* Sn3S3Se2Te (space group P3m1, #156), cell parameters taken from Zr3S3Se2Te: optB88-vdW DOS within ~0.2 eV of EF 0.175 states/eV per atom
* Cd3Hg2Zn3S8 (space group P3m1, #156), (0001) in-plane biaxial strain of -2%: PBEsol wavenumber of the lowest-lying optical phonon at the Brillouin zone centre (negative if imaginary) 17.05 cm-1
* Al2B4As3PSb2 (space group Cm): PBEsol volume 18 Å³/atom
* Sc2SnSe4 (space group Fd-3m, #227): PET-MAD-S 1.6 (machine-learned potential) formation energy from the elements -1.5 eV/atom
* AuAgF6 (space group R-3, #148): r2SCAN me* 1.27 m0
* ScTiP (space group P4/nmm): MACE-MPA-0 (machine-learned potential) shear modulus (VRH average) 73.17 GPa, E_VRH 182.7 GPa, elastic constant C11 186.1 GPa, elastic constant C12 93.81 GPa, elastic constant C13 70.76 GPa, elastic constant C33 248.9 GPa
* Cd4HgSSe4 (space group R3m, #160), (0001) in-plane biaxial strain of -0.8%: HSE06 volume 28 Å³/atom
* WNb6Pd (space group I4/mmm, #139): AM05 DOS within ~0.2 eV of EF 0.756 states/eV per atom
* BaHfSb2 (space group R-3m, #166): SevenNet-0 (machine-learned potential) bulk modulus B 50 GPa
* HgZn7S4Se4 (space group P3m1, #156): Stillinger-Weber (force field) wavenumber of the lowest-lying optical phonon at the Brillouin zone centre (negative if imaginary) 27.65 cm-1
* InSn2 (space group I4/mmm, #139): r2SCAN DOS within ~0.2 eV of EF 0.468 states/eV per atom, mean carrier speed at the Fermi energy 11.55 10⁵ m/s, direction-averaged ωp 9.576 eV, unscreened plasma energy in the basal plane 10.07 eV, c-axis unscreened plasma energy 8.514 eV, orientation-averaged ρλ product 8.051 10⁻¹⁶ Ω m²
* Lu3HfPd4 (space group Cm, #8): MGGAC DOS within ~0.2 eV of EF 0.546 states/eV per atom
* LaInF6 (space group Fm-3m): WC bulk modulus B 74 GPa
* BaAg3Pb (space group Fmm2, #42): PBEsol volume 26 Å³/atom
* L12 CrPt3 (space group Pm-3m), -1.5% biaxial strain in the (001) plane: HSE06 volume 15 Å³/atom; vs lab value: unstrained CrPt3 (Pm-3m): volume = 14.52 Å³/atom (diffraction)
* Zn3MoN4 (space group I-42m, #121): r2SCAN (remark: doubtful) me* 0.66 m0